Calculated properties

crystal & space group & case & experiment & functional & remark & result \\
\hline
Pd₂Zn & Pnma, orthorhombic & (0 1 0) surface, 8.4-Å-thick slab & - & PBE & - & work function 4.6 eV \\
Hf₃Ni₂Si₃ & Cmcm, orthorhombic & Hfᵢ[0] defect, 48-atom supercell, elemental reference states & - & SevenNet-l3i5 (machine-learned potential) & - & formation energy 3.1 eV \\
ordered InSe₀.₅S₀.₅ & P3̄m1, trigonal & 2D sheet, 2-layer slab & - & LDA & - & ionization potential 6.1 eV \\
Cd₂Ni₅Zn₅ & P3̄m1, trigonal & - & - & r²SCAN & - & volume 14 Å³ per atom \\
CZTS (Cu₂ZnSnS₄) & I4̄, tetragonal & Nb_Sn defect, 1 of 4 replaced & - & MACE-MPA-0 (machine-learned potential) & - & substitution energy -1.1 eV \\
C49 TiSi2 & Cmcm & - & TiSi2 (Fddd): formation enthalpy = -170.9 kJ/mol (powder, high-temperature calorimetry) & r²SCAN & - & formation energy -0.6 eV per atom \\
GST124 (GeSb₂Te₄) & - & V_Sb[0] defect (site 2 of 2) in a sheet, 28-atom simulation cell & - & PBE & doubtful & work function 5.2 eV \\
B₂GaAl₂P₅ & R3m, rhombohedral & - & - & PBEsol & - & hole mass (harmonic mean over directions) 0.315 m_e \\
diplatinum silicide (Pt₂Si) & I4/mmm, tetragonal & Pt_Si[0] defect, 24-atom simulation cell & - & PBE & - & mean outward shift of the defect site's first shell of neighbours 0.122 Å; largest shift of a host atom 0.143 Å \\
rhombohedral germanium telluride & - & In_Ge defect, -1.5% biaxial strain in the (0001) plane, 1/16 doping & - & PET-OMAD-S (machine-learned potential) & - & substitution energy -0.3 eV \\
ordered CdSe₀.₂₅Te₀.₇₅ & Pm, monoclinic & Ga_Cd defect (site 2 of 4), 1 of 16 replaced & - & PET-OMAD-S (machine-learned potential) & - & substitution energy 0.6 eV \\
θ-alumina & C2/m, monoclinic & (1 0 0) surface, 17.2-Å-thick slab & - & WC & - & ionization potential 7.0 eV \\
ordered Ge₀.₁Si₀.₉ & Cm, monoclinic & Geᵢ[0] defect, 30-atom supercell, Ge-rich conditions & - & MACE-MPA-0 (machine-learned potential) & - & formation energy 3.2 eV \\
ordered Mg₀.₇₅Zn₀.₂₅O & P4/mmm, tetragonal & (1 1 0) surface, 4.3-Å-thick slab & - & rigid-ion Morse (force field) & - & surface energy 1.1 J/m² \\
cubic zirconium carbide & - & V_C[0] defect, 32-atom supercell, C-rich conditions & - & PBE & - & formation energy 1.1 eV \\
TaNbO₅ & Cm, monoclinic & (0 1 0) surface, 5.8-Å-thick slab & - & PBE & - & electron affinity 3.7 eV \\